Q: What does PBEsol+D3(BJ) give for monoclinic magnesium beryllium sulfide (Mg2BeS3) in Cc?
A: The average volume per atom is 19 Å³ per atom.

Q: What does TM give for Sr2AgP in R-3m?
A: The average volume per atom is 32 Å³ per atom.

Q: What does PBEsol give for ScAgZrS4 in Imma?
A: The average volume per atom is 21 Å³ per atom.

Q: What does PET-OMat-S (machine-learned potential) give for rhombohedral Ba3 O8 Sb2 in R-3m (+1.2% (0001) biaxial strain)?
A: The average volume per atom is 19 Å³ per atom.

Q: What does EAM (force field) give for NiAu3 in P4/mmm (-1.5% biaxial strain in the (001) plane)?
A: The average volume per atom is 15 Å³ per atom.

Q: What does HSE06 give for cubic intermetallic Hf3Au in Pm-3n?
A: The average volume per atom is 20 Å³ per atom.

Q: What does r²SCAN give for orthorhombic calcium peroxide in Cmcm (+3% (001) biaxial strain)?
A: The average volume per atom is 15 Å³ per atom.

Q: What does HSE06 give for FeIr7 in Fm-3m (at 20 GPa) (remark: not the ground state)?
A: The average volume per atom is 13 Å³ per atom.

Q: What does r²SCAN give for trigonal Ge1 Se3 Sn2 in P3m1 (-0.8% (11-20) biaxial strain)?
A: The average volume per atom is 26 Å³ per atom.

Task: estimate the PET-OMat-S (machine-learned potential) result for NaInS2 in R-3m.
Answer: average volume per atom 22 Å³ per atom
When it is measured, the volume is 20.76 Å³/atom (diffraction).

Q: What does PET-OMat-S (machine-learned potential) give for rhombohedral ordered CdSe0.2Te0.8 in R3m?
A: The average volume per atom is 35 Å³ per atom.

Q: What does r²SCAN give for Tl2HSCl in P4mm?
A: The average volume per atom is 25 Å³ per atom.

Q: What does r2SCAN+SOC give for Pd5In in R32?
A: The average volume per atom is 16 Å³ per atom.

Q: What does r²SCAN give for rhombohedral ordered Rb2Se0.5Te0.5 in R-3m?
A: The average volume per atom is 48 Å³ per atom.

Task: estimate the PBEsol result for monoclinic ordered K0.5Na0.5MgSi2O5F in C2/m (under uniaxial strain of -1.5% in the [100] direction).
Answer: average volume per atom 12 Å³ per atom
In experiments on unstrained K0.5Na0.5MgSi2O5F (C2/m), the volume is 12.02 Å³/atom (diffraction).

Task: estimate the PET-MAD-S 1.6 (machine-learned potential) result for triclinic intermetallic Pd6CuAg2Zn3 in P-1.
Answer: average volume per atom 15 Å³ per atom